DFT results

[LDA] Ca2NH (P-3m1): mean atomic volume = 15.1 Å3/atom [experiment: Ca2NH (Fd-3m): volume = 16.28 Å³/atom (293 K, diffraction)]
[PBEsol] Al4P3As (R3m): mean atomic volume = 21.1 Å3/atom
[PBEsol] InGa2As3 (P3m1): mean atomic volume = 24.5 Å3/atom
[PBEsol] Ag4InBi (R3): mean atomic volume = 20.1 Å3/atom
[AM05] rutile (TiO2): mean atomic volume = 10.4 Å3/atom [experiment: volume = 10.39 Å³/atom (diffraction)]
[PET-OMat-S (machine-learned potential)] InGa3As2Sb2 (Pm), -1% equibiaxial strain in (001): mean atomic volume = 28.1 Å3/atom
[PET-OMAD-S (machine-learned potential)] YCr6Ge6 (P6/mmm), uniaxially strained by +1% along [0001]: mean atomic volume = 14.0 Å3/atom
[PET-MAD-S 1.6 (machine-learned potential)] Cs4SeS4 (P-43m), +1.5% equibiaxial strain in (111): mean atomic volume = 38.4 Å3/atom
[PBE] InSb-I, uniaxially strained by -2% along [110]: mean atomic volume = 36.2 Å3/atom [experiment: unstrained InSb (F-43m): volume = 34.12 Å³/atom (diffraction)]
[PBEsol] Zn2TiSnO6 (R3): mean atomic volume = 10.9 Å3/atom
[PBEsol] B2 CoAl (Pm-3m): mean atomic volume = 11.3 Å3/atom
[WC] Rb2CaH4 (I4/mmm), -3% equibiaxial strain in (110): mean atomic volume = 19.7 Å3/atom [experiment: unstrained Rb2CaH4 (I4/mmm): volume = 21.57 Å³/atom (diffraction)]